Calculated properties

Mg3Ir [P63/mmc] / LAK (remark: doubtful: it includes the strain energy of another functional's geometry) / formation energy -0.4 eV per atom
CoAl7 [Pmmm] / MACE-MPA-0 (machine-learned potential) / lowest optical phonon at the zone centre (negative if imaginary) 69.96 cm⁻¹
ScTaO2 [Pnnm], +0.5% (100) biaxial strain / GGA-PBEsol / lattice constant a 4.929 Å / lattice constant b 6.118 Å / lattice constant c 2.845 Å / density 9.985 g/cm³ / mean distance to the nearest neighbour 2.242 Å / shortest distance from O to its first shell of neighbours 2.242 Å
Hf2Ta3N5 [R-3m] / optB88-vdW (remark: doubtful: it includes the strain energy of another functional's geometry) / formation energy -1.4 eV per atom
tungsten disulfide [P63/mmc], uniaxial [11-20] strain of +3%, laterally clamped / PBE+D3(BJ) / static dielectric constant 12
CuAu-ordered Ga2PAs [P-4m2] / SCAN / calculated smallest direct gap 1.363 eV; vs experiment: GaP0.5As0.5 (alloy, F-43m): smallest direct gap = 2.04 eV (polycrystal, 1e+17 carriers per cm³, 300 K, electroreflectance)
Zr3Ti4N7 [Immm] / GGA-PBE / density of states within about 0.4 eV of the Fermi level 0.399 states/eV per atom
wolframite nickel tungstate, +1.5% (001) biaxial strain / r2SCAN meta-GGA / volume 11 Å³ per atom; vs experiment: unstrained NiWO4 (P2/c): volume = 10.65 Å³/atom (diffraction)
ZrO2 [P42/nmc], -1.2% biaxial strain in the (110) plane / GGA-PBE / lattice constant a 3.610 Å / lattice constant c 5.217 Å / density 6.020 g/cm³ / mean distance to the nearest neighbour 2.080 Å / shortest distance from O to its first shell of neighbours 2.080 Å / longest distance from O to its first shell of neighbours 2.080 Å; vs experiment: unstrained ZrO2 (tetragonal, P42/nmc): a = 5.11 Å (face-centred fluorite-type cell), density = 6.1 g/cm³ (high-temperature form)
Ti4CN3 [Pm-3m], uniaxially strained by +0.5% along [110] / GGA-PBEsol / volume 9 Å³ per atom
K2NaCl3 [I4/mmm] / PBE+D3(BJ) / hole mass (harmonic mean over directions) 1.872 m_e
CoZnTe2 [P3m1], +0.75% (11-20) biaxial strain / GGA-PBE / volume 27 Å³ per atom